Crystal & Symmetry & System & Functional & Result & expt. \\
\hline
CaCu$_{5}$ & P6/mmm & - & r²SCAN & V/N 15 Å³ per atom & - \\
rock-salt lanthanum phosphide & - & - & PET-OMat-S (machine-learned potential) & V/N 28 Å³ per atom & volume 27.34 Å³/atom (diffraction) \\
Al2AsSb & P-4m2 & - & HSE06@PBE & calculated smallest valence-to-conduction band gap at the same k-point 1.314 eV & - \\
Hf$_{2}$ZrNb$_{2}$N$_{5}$ & Immm & +0.75% biaxial strain in the (001) plane & PBEsol & E$_{strain}$ 2.031 meV per atom; direction-averaged in-plane stress σ$_{ip}$ (positive for tension) 3.941 GPa & - \\